Computed values

Crystal & Space group & System & Method & Remark & Result & measured \\
\hline
AlMn2B2 MAB phase & - & (001) plane strained biaxially by +2.4% & DFT-LDA & - & N(E) within ~0.2 eV of EF 0.672 states/eV per atom; spin polarisation in the vicinity of the Fermi level 11.78 %; largest on-site spin moment 0.399 μ_B & unstrained AlMn2B2 (Cmmm): ordered moment 0.71 μB (for Mn, 1.6 K, neutron powder diffraction) \\
Ga3AlPAs3 & P3m1 & +2% biaxial strain in the (10-10) plane, other dimensions held & r2SCAN+D3(BJ) & - & effective mass of electrons 0.08 m₀ & - \\
C2H7N3O2 & P-1 & P = 1 GPa & HSE06+D3 & - & computed energy band gap 5.1 eV & - \\
Mn2CrGeS6 & R3 & - & r2SCAN meta-GGA & doubtful: it includes the strain energy of another functional's geometry & enthalpy of formation -0.6 eV/atom & - \\